According to PBEsol, AgAuAl<sub>2</sub>S<sub>4</sub> [P3m1] (1 + 1 superlattice) has a mean electron mass of 0.33 electron masses.
At the SevenNet-0 (machine-learned potential) level, LuScCu<sub>2</sub>Si<sub>2</sub> [P-3m1] (1 + 1 superlattice) shows a volume of 16.7 Å³ per atom.
According to r2SCAN, BaSrFe<sub>2</sub>Co<sub>2</sub>P<sub>4</sub> [C222] (2 + 2 superlattice) has a density of 5.642 g/cm³, a mean distance to the nearest neighbour of 2.394 Å, a lattice constant a of 5.277 Å, a lattice constant b of 12.23 Å, a lattice constant c of 10.55 Å and a mean distance from Ba to its 20 nearest neighbours of 3.492 Å.
According to PBEsol, CsRbBr<sub>2</sub>Cl<sub>4</sub> [R-3m] (2 + 2 superlattice) has a volume of 30.8 Å³ per atom.
In the lab, Sr3SiO (Pnma) shows a volume of 25.54 Å³/atom (diffraction). According to HSE06, cubic inverse perovskite Sr<sub>3</sub>SiO has a volume of 25.5 Å³ per atom.
According to RPA@r2SCAN, CaAu<sub>2</sub>Sn<sub>2</sub> [C2/m] has an energy of formation of -0.45 eV per atom.
According to PET-OMat-S (machine-learned potential), Ru<sub>2</sub>Co<sub>2</sub>Cu<sub>2</sub>AlGa [P4mm] (2 + 2 superlattice) has an energy of formation of -0.01 eV per atom.
As measured, MnCoSi (Pnma) has a volume of 12.34 Å³/atom (diffraction). At the PET-OMat-S (machine-learned potential) level, MnCoSi [Pnma] shows a volume of 11.9 Å³ per atom.
According to r2SCAN, TaPt<sub>3</sub> [P-6m2] has a density of states within about 0.4 eV of the Fermi level of 0.621 states/eV per atom.
At the mBJ level, GeScBiS<sub>2</sub>Te<sub>2</sub> [Imm2] (1 + 1 superlattice) shows a calculated band gap of 0.00 eV.
At the PET-MAD-S 1.6 (machine-learned potential) level, LaCuHg2 [Cmcm] shows a volume of 23.4 Å³ per atom.
At the rev-vdW-DF2 level, MnPtSe<sub>2</sub>S<sub>2</sub> [P2<sub>1</sub>/m] (2 + 2 superlattice) shows a largest spin moment on one atom of 2.763 μB.
As measured, Ag3In (Pm-3m) has a = 4.144 Å (diffraction). According to r2SCAN, alpha′-Ag3In [Pm-3m] has a lattice constant a of 4.190 Å, a density of 9.895 g/cm³, a mean distance to the nearest neighbour of 2.963 Å and a mean distance from Ag to its 12 nearest neighbours of 2.963 Å.
At the PET-MAD-S 1.6 (machine-learned potential) level, InAl<sub>2</sub>NP<sub>2</sub> [P3m1] shows a bulk modulus of 94 GPa.
According to r2SCAN, SrLaNO [R3m] has a volume of 18.1 Å³ per atom.
According to PBEsol, BaCo<sub>2</sub>GaAs [Cmme] (2 + 2 superlattice) has a volume of 19.1 Å³ per atom.
At the HISS level, RuPtCoNi2Al3 [R3m] (2 + 2 superlattice) shows a net moment of 0.52 μB per atom.
At the rev-vdW-DF2 level, Ga<sub>2</sub>SeS [P6<sub>3</sub>mc] shows a mean electron mass of 0.15 electron masses.
At the MN12-L level, Ga<sub>2</sub>SSe<sub>2</sub> [I4<sub>1</sub>md] shows a median energy of the optical transitions of 5.974 eV.
According to PET-OMat-S (machine-learned potential), VWBC [Pmn21] (1 + 1 superlattice) has an energy of formation of -0.04 eV per atom.
According to r2SCAN, TaNi<sub>4</sub>Zn [F-43m] has a volume of 12.0 Å³ per atom.
According to LDA, a freestanding sheet of GaSe (two layers, turned 180°, Se over a deeper Se) has an electron affinity of 4.20 eV.
When InAs (F-43m) is measured, the formation enthalpy is -58.6 kJ/mol (298 K). According to MACE-MPA-0 (machine-learned potential), rocksalt InAs has an energy of formation of -0.05 eV per atom.
According to HSE06, Cd<sub>3</sub>S<sub>2</sub>Se [Cc] has a calculated band gap of 1.88 eV.